## monoclinic intermetallic RuNi2Cu3 (Pm)
GGA-PBEsol results
volume: 11.4 Å3/atom

## tetragonal intermetallic AgSn4 (P4/nbm), (101) slab, t_film = 8.8 Å
LDA results
remark: doubtful: it includes the strain energy of another functional's geometry
surface formation energy: 0.57 J m⁻²

## monoclinic intermetallic Ir3Co4Ag (P2/m), Fe-for-Co substitution (site 1 of 3), 1 in every 16 substituted
LDA results
DOS within ~0.4 eV of EF: 1.334 states/eV per atom
spin polarization near the Fermi level: -22.88 %
total magnetic moment per cell: 29.09 μB
maximum spin magnetic moment on a single atom: 2.724 μB

## tetragonal intermetallic Pd4AuZn5 (P4/mmm), (110) slab, t_film = 8.1 Å
HSE results
calculated bandgap: 0.00 eV

## orthorhombic magnesium tin oxide (Mg3Sn5O8) (Cmm2), nanosheet, 2-layer
r2SCAN+D3(BJ) results
remark: doubtful
E_vac − E_VBM: 4.92 eV

## tetragonal copper indium aluminum selenide (Cu2InAlSe4) (I-42m), (100) slab, t_film = 14.2 Å
GGA-PBEsol results
nearest-neighbor distance averaged over all atoms: 2.406 angstrom
z_max − z_min of the slab's atomic positions: 13.89 angstrom
separation of the closest pair of atoms: 2.295 angstrom

## tetragonal intermetallic Ta4NbMo5 (P4/mmm), (110) slab, t_film = 6.8 Å
r²SCAN results
work function Φ: 4.70 eV

## TaNb2VN4 (P3m1)
r²SCAN results
volume: 10.3 Å3/atom

## rhombohedral intermetallic La4ZnAl2 (R-3m), (10-11) slab, t_film = 8.9 Å
mBEEF results
DOS within ~0.2 eV of EF: 0.848 states/eV per atom

## cubic hafnium ruthenium germanide (HfRu2Ge) (Fm-3m), (110) slab, t_film = 8.8 Å
GGA-PBEsol results
DOS within ~0.2 eV of EF: 0.524 states/eV per atom

## orthorhombic perovskite yttrium indium oxide
MS0 results
calculated bandgap: 3.27 eV
measured: YInO3 (P63cm): band gap = 3.8 eV (powder, diffuse reflectance edge)

## hexagonal intermetallic Pt5Al (P-62m), neutral Pt vacancy (next to 2 Al and 10 Pt), Al-rich limit, 36-atom supercell
GGA-PBEsol results
E_form: 0.92 eV

## RhGaSb (F-43m), Al substituting for Sb, 1 in 8
PBEsol+DMFT results
maximum dynamically screened moment of a d shell in the paramagnetic state: 0.049 μB
max. instantaneous d moment: 1.117 μB

## Ge11Si (C2), Ga substituting for Ge (site 1 of 6), 1 in 44
SevenNet-0+D3(BJ) (machine-learned potential) results
substitutional energy: 0.06 eV

## orthorhombic Al5P2AsSb2 (Imm2), (100) slab, t_film = 4.1 Å
HSE results
E_vac − E_VBM: 6.05 eV

## rhombohedral zirconium molybdenum carbide (Zr2Mo2C3) (R3m), neutral Zr vacancy (6-fold site), 28-atom supercell
GGA-PBEsol results
DOS within ~0.4 eV of EF: 0.533 states/eV per atom